- In2YRbI6 (#146): GGA-PBEsol volume 45.3 Å³/atom
- Sn2RhNiLa (#129): r²SCAN volume 20.9 Å³/atom
- ZrHfN2 (#187), relaxed from P3m1: PET-MAD-S 1.6 (machine-learned potential) volume 11.8 Å³/atom
- HgPb4O5 (#87): SevenNet-0 (machine-learned potential) volume 18.1 Å³/atom
- Pb2SrBaSe4 (#10): PET-MAD-S 1.6 (machine-learned potential) volume 31.6 Å³/atom
- C8H18N4O6 (P21/c): rVV10 volume 8.2 Å³/atom [experiment: volume 9.10 Å³/atom (300 K, diffraction)]
- NbHf3CN2 (#44), uniaxial [001] strain of +0.5%: GGA-PBEsol volume 12.9 Å³/atom
- InAl2C (P63/mmc): r²SCAN volume 14.7 Å³/atom
- MnPdAuFe (#119): PET-OMat-S (machine-learned potential) volume 14.8 Å³/atom
- YSc2AlC (P4/mmm): HSE volume 19.9 Å³/atom
- Mg2CoAl (P63/mmc): TPSS volume 16.6 Å³/atom
- Cu8Pd (#139), uniaxial [001] strain of +2.4%: GFN1-xTB (tight binding) volume 14.0 Å³/atom
- zirconium dodecaboride (#225): HISS volume 7.6 Å³/atom [experiment: volume 7.82 Å³/atom (293 K, diffraction)]
- Ag3Sr (#194): DFT-LDA volume 22.4 Å³/atom
- CuAg4 (Immm): r2SCAN+rVV10 volume 15.9 Å³/atom
- V4TiC5 (R-3m), -2% biaxial strain in the (0001) plane: HSE volume 8.6 Å³/atom
- W2NiLa2Sr2O12 (#166): r²SCAN volume 12.6 Å³/atom
- AlIn4PAs4 (#44): vdW-DF2 volume 29.9 Å³/atom
- manganese (#194): r²SCAN volume 10.4 Å³/atom [experiment: Mn (I-43m): volume 12.20 Å³/atom (diffraction)]
- Al5CuMn4 (#123): r²SCAN volume 13.3 Å³/atom
- Ta2SrSb2O11 (#8): SevenNet-0 (machine-learned potential) volume 16.0 Å³/atom
- Ni3Co3FeMn (#66), +1% (001) biaxial strain: r²SCAN volume 11.2 Å³/atom
- Zn4SrGe3 (#123): HSE12s+SOC volume 19.8 Å³/atom
- Cu6Ni (#148): PET-OMat-S (machine-learned potential) volume 11.6 Å³/atom
- AuYTe2 (#164): r²SCAN volume 28.3 Å³/atom
- CoLaGe (#129), without spin polarization: r²SCAN volume 20.6 Å³/atom [experiment: CoLaGe (P4/nmm): volume 20.60 Å³/atom (diffraction)]
- Pd2CoNiSb8 (P-1), +1.5% biaxial strain in the (001) plane: HSE volume 21.7 Å³/atom
- In2BAs3 (#139): HSE volume 19.8 Å³/atom
- In2Ir (#70), uniaxial [100] strain of -2.25%: MACE-MPA-0 (machine-learned potential) volume 20.3 Å³/atom
- C8H7BrSe2 (#2): r2SCAN+D3(BJ) volume 12.8 Å³/atom
- MoSeTe (#8), -1.5% (100) biaxial strain: rev-vdW-DF2 volume 22.5 Å³/atom
- Ni5MgAs (P4/mmm): GGA-PBEsol volume 12.2 Å³/atom